{"compound": "Hf2Pt2Se5Te3", "space_group": "Pm", "system": "neutral platinum vacancy (VPt) (next to 3 Se and 3 Te), 24-atom simulation cell", "method": "HSE06+D3(BJ)", "DOS within ~0.4 eV of EF [states/eV per atom]": 0.176}
{"compound": "Ba3ScBi2O9", "space_group": "P-3m1", "system": "neutral bismuth vacancy (VBi), 30-atom simulation cell", "method": "MS-PBEl", "DOS within ~0.4 eV of EF [states/eV per atom]": 0.639}
{"compound": "2Ha-TaSe2", "system": "selenium-site nitrogen (NSe), 1/16 substitution", "method": "OFR2", "remark": "doubtful: the cells may differ in a second way, such as a distortion that only some of them made, so their differences needn't come from the stated change", "DOS within ~0.4 eV of EF [states/eV per atom]": 0.607}
{"compound": "Ti3Ta4NbC4", "space_group": "P3m1", "method": "MS-B86bl", "DOS within ~0.4 eV of EF [states/eV per atom]": 0.637}
{"compound": "WZnAl2", "space_group": "I4/mmm", "method": "DFT (LDA)", "DOS within ~0.4 eV of EF [states/eV per atom]": 0.108}
{"compound": "Rh5CuAl6", "space_group": "Immm", "method": "DFT-PBEsol", "DOS within ~0.4 eV of EF [states/eV per atom]": 0.349, "Voigt–Reuss–Hill shear modulus [GPa]": 79.06, "polycrystalline Young's modulus (Hill) [GPa]": 209.1, "ν_VRH": 0.323, "speed of sound (longitudinal, polycrystalline) [km s⁻¹]": 6.223, "vt (polycrystal) [km s⁻¹]": 3.184}
{"compound": "Y2Au2Si3", "space_group": "P2_1/m", "system": "neutral silicon vacancy (VSi) (6-fold site), 28-atom simulation cell", "method": "r²SCAN+SOC", "DOS within ~0.4 eV of EF [states/eV per atom]": 0.287}
{"compound": "Sc2CoAl3", "space_group": "P6_3/mmc", "system": "neutral antisite cobalt on the scandium sublattice (CoSc), 36-atom simulation cell", "method": "r²SCAN+rVV10", "remark": "doubtful: the cells may be in different spin or electronic states, so their differences needn't come from the stated change", "DOS within ~0.4 eV of EF [states/eV per atom]": 0.554}
{"compound": "Mn3Ge", "space_group": "P6_3/mmc", "method": "optB86b-vdW", "DOS within ~0.4 eV of EF [states/eV per atom]": 1.246, "spin polarization near EF [%]": 40.64, "maximum site-projected spin moment [Bohr magnetons]": 1.421, "expt.": "ordered moment 2.2 μB (hexagonal, breathing kagome, for Mn, 10 K, polarized neutron diffraction)"}
{"compound": "TiTaNb2Co8", "space_group": "P-4m2", "method": "DFT-r2SCAN", "DOS within ~0.4 eV of EF [states/eV per atom]": 1.092, "spin polarization near EF [%]": 3.47}
{"compound": "CaNi2Ga", "space_group": "C2/m", "system": "calcium-site sodium (NaCa) (20-fold site), 1/9 substitution", "method": "BEEF-vdW", "DOS within ~0.4 eV of EF [states/eV per atom]": 0.515}
{"compound": "Y2PtGa8", "space_group": "P4/mmm", "system": "neutral C interstitial, 44-atom cell", "method": "HISS", "DOS within ~0.4 eV of EF [states/eV per atom]": 0.255}
{"compound": "Ba2ZnGa3Al4", "space_group": "C222", "method": "DFT-HSE06", "DOS within ~0.4 eV of EF [states/eV per atom]": 0.248}
{"compound": "Au2Ag", "space_group": "Fddd", "system": "Cd substituting for Ag, 1 in 8", "method": "DFT-PBEsol", "DOS within ~0.4 eV of EF [states/eV per atom]": 0.299}
{"compound": "MnIn2SnO6", "space_group": "R3", "method": "DFT-HSE06", "DOS within ~0.4 eV of EF [states/eV per atom]": 0.006, "maximum site-projected spin moment [Bohr magnetons]": 4.354}
{"compound": "rutile IrO2", "system": "iridium-site sodium (NaIr), 1/8 substitution", "method": "rMS-RPBEl", "DOS within ~0.4 eV of EF [states/eV per atom]": 0.526}